DFT results

formula	space group	system	theory	remark	ionization potential (IP) [eV]	measured
diamond cubic silicon (111) surface	-	film thickness: 12.6 Å, termination: H	DFT-r2SCAN	-	4.9	-
diamond (carbon)	-	(111) surface, film thickness: 16.5 Å, termination: H	DFT-PBE	-	3.5	-
rock-salt lithium hydride (110) surface	-	14.2 Å thick layer	DFT-HSE06	-	5.0	-
In4Se3S	C2/m, no. 12	two-dimensional crystal, 1L nanosheet	r²SCAN+D4	doubtful	6.4	-
Cd2SSe (11-20) surface	R-3m, no. 166	7.8 Å thick layer	DFT-PBEsol	-	5.1	-
InBP2 (11-20) surface	P3m1, no. 156	3.7 Å thick layer	DFT-PBE	-	5.3	-
ZrSnS4	P2/m	sheet, 2 layers	revTPSS	-	6.6	-
BN	-	neutral B vacancy in a sheet, under +1.6% of biaxial strain in its plane, 32-atom cell	PBE0@PBE	-	6.8	-
yttrium orthoaluminate (YAlO3)	-	(11-20)-oriented slab, ca. 11 Å thick, in the ordered crystal's own setting, outermost O sites occupied by Se	DFT-PBE	-	7.0	-
YSc2In2N5	Imm2	(010) surface, 4.7 Å film	DFT-PBE	-	3.9	-
AlCl3	C2/m	sheet, 2 layers	PBE+D3(BJ)	-	7.8	-
cadmium iodide (CdI2)	-	Tl_Cd defect in a sheet, 1-in-12 replacement	rSCAN	-	6.1	-
Ga2AlAs3	Imm2	(010) surface, 18.3 Å film	DFT-PBE	-	5.1	-
wurtzite magnesium selenide (10-10) surface	-	3.7 Å thick layer	DFT (LDA)	-	6.3	-
WSSe	-	sheet	DFT-PBE	doubtful	5.1	-
polar orthorhombic zirconia (100) surface	-	8.0 Å thick layer	PBE0@PBE	-	8.7	-
InGaAl2N4	I-4	(100) surface, 4.6 Å film	DFT-PBE	-	4.6	-
SnGeSe4	P2/m, no. 10	two-dimensional crystal, 4L	PBE+D3	-	5.7	-
zinc-blende gallium arsenide (110) surface	-	4.0 Å thick layer	MS2	-	5.4	ionisation energy 5.47 eV (single crystal, (110) face, cleaved surface, photoelectric yield spectra)
HZO (HfZrO4)	P21, no. 4	(001) surface, 5.3 Å thick layer	HSE06@PBE	-	5.1	-
BiSbSe3 (100) surface	Pnma, no. 62	11.6 Å thick layer	DFT-PBE	-	5.3	-
gudmundite (FeSbS)	-	(010) surface, 11.7 Å thick layer	DFT-PBEsol	doubtful	4.8	-
rhombohedral molybdenum disulfide	-	two-dimensional crystal, 4L	DFT (LDA)	doubtful	5.3	MoS2 (2H monolayer, P63/mmc): ionisation energy 6.02 eV (monolayer, UPS)
CdBe4S3Se2 (11-20) surface	R3m, no. 160	7.2 Å thick layer	r²SCAN+D4	-	6.3	-
hafnium oxide (HfO2)	-	(100)-oriented slab, about 9 Å thick, with titanium in place of the outermost hafnium	DFT-PBEsol	-	5.9	-
SnCdSSe	R3m, no. 160	two-dimensional crystal, 3L	rVV10	doubtful	5.0	-
romarchite (tin monoxide)	-	two-dimensional crystal, 4L	PBE+rVV10L	-	4.3	SnO (P4/nmm): ionisation energy 4.65 eV (film, p-type, measured in air, photoelectron spectroscopy in air)
Ga3AlP2As2 (010) surface	Cm, no. 8	9.8 Å thick layer	DFT-r2SCAN	-	5.5	-
anti-CdCl2-type cesium oxide (11-20) surface	-	18.6 Å thick layer	DFT-r2SCAN	-	2.1	-
1T-tin diselenide	P-3m1, no. 164	two-dimensional crystal, 5L	PBE+D3(BJ)	-	5.8	-
alpha-lithium oxide (111) surface	-	10.5 Å thick layer	HSE06@PBE	-	5.2	-
Li3PS4	I-42m	(100) surface, 11.2 Å film	HSE06@PBE	-	6.5	-